First-principles data

| Compound | Space group | Functional | Longitudinal sound speed in the polycrystalline material [km s⁻¹] | S-wave velocity of the polycrystalline material [km s⁻¹] | θ_D^el [K] | experiment |
|---|---|---|---|---|---|---|
| ordered Cs0.5Rb1.5Te0.25Se0.75 | Fmm2 | N12 | 2.437 | 1.296 | 119.3 | - |
| AlZnNi3Y | P2/m | PBEsol | 5.677 | 3.063 | 419.4 | - |
| Sn5PbTe6 | P-31m | PBEsol | 3.155 | 1.679 | 176.0 | - |
| ordered Pd2Si0.5Ge0.5 | Imma | PBEsol | 4.985 | 2.219 | 304.1 | - |
| Zn2Mg4S4TeSe | Cm | HSE12 | 5.177 | 2.600 | 302.1 | - |
| SnBaLiNaO4 | I-4 | PBEsol | 4.664 | 2.432 | 330.9 | - |
| AlZn2SrSi | Imm2 | PBEsol | 5.440 | 3.381 | 415.5 | - |
| Al2GaAs3 | C2221 | PBEsol | 5.443 | 3.097 | 361.5 | - |
| RhIr6Ti | Fm-3m | PET-OMat-S (machine-learned potential) | 5.327 | 3.049 | 413.7 | - |
| W2VNb | Fm-3m | PET-OMAD-S (machine-learned potential) | 4.715 | 2.105 | 284.1 | - |
| ordered SrNiRuSi0.5Ge1.5 | C2 | PBEsol | 4.949 | 2.933 | 371.1 | - |
| ScLu2S4 | Cm | PBEsol | 4.641 | 2.805 | 335.2 | - |
| LaSi4Ge | Cm | PBEsol | 5.540 | 3.093 | 387.6 | - |
| Ti6MoSn | Pm-3 | PET-MAD-S 1.6 (machine-learned potential) | 5.296 | 2.575 | 333.4 | - |
| Bi2BeKCs3 | R3m | PBEsol | 2.021 | 1.060 | 97.11 | - |
| MnSi | Pm-3m | PET-OMAD-S (machine-learned potential) | 7.504 | 3.914 | 593.5 | MnSi (P213): Debye temperature 660 K (single crystal, from elastic constants, from measured low-temperature elastic constants) |
| Fe2As2O7 | C2/m | PBEsol | 6.169 | 2.711 | 398.7 | - |
| SrRuO4F | C2/m | PBEsol | 3.340 | 1.414 | 177.8 | - |
| ordered Ga0.5Al0.5Sb | Pmn21 | LDA | 4.458 | 2.553 | 277.9 | - |
| HgV3 | Pm-3n | SevenNet-0 (machine-learned potential) | 4.600 | 1.653 | 223.8 | - |
| Cs2PuBrCl5 | Cm | PBEsol | 2.146 | 1.145 | 119.5 | - |
| InHf3N | Pm-3m | PBEsol | 3.720 | 1.046 | 137.3 | - |
| ZrHf5Mg3N3 | Cm | PBEsol | 4.425 | 2.322 | 300.7 | - |
| CaLaCdCu | F-43m | PET-OMAD-S (machine-learned potential) | 3.584 | 1.832 | 208.2 | - |
| Au6BSn2 | Fm-3m | PET-OMat-S (machine-learned potential) | 2.857 | 0.656 | 83.91 | - |
| AlAgScLi | F-43m | MACE-MPA-0 (machine-learned potential) | 5.195 | 2.925 | 375.4 | - |
| RhHfLiSi | F-43m | PET-MAD-S 1.6 (machine-learned potential) | 4.992 | 2.544 | 349.1 | - |
| RhAsSe | P213 | PET-OMAD-S (machine-learned potential) | 5.375 | 3.054 | 390.8 | - |
| Ga2SeTeS | Cc | PBEsol | 3.447 | 2.009 | 225.8 | - |
| Sr2Ba2AsSe2I | P2/m | PBEsol | 3.639 | 2.073 | 210.4 | - |
| HfAg2BaSe2S2 | C2 | r2SCAN | 2.880 | 1.371 | 153.3 | - |
| CaTlSbBr3Cl3 | P1 | PBEsol | 2.389 | 1.156 | 119.8 | - |